Crystal  Method  Volume [Å3/atom]  experiment
orthorhombic ErCrO3  PBE  11  volume = 10.83 Å³/atom (diffraction)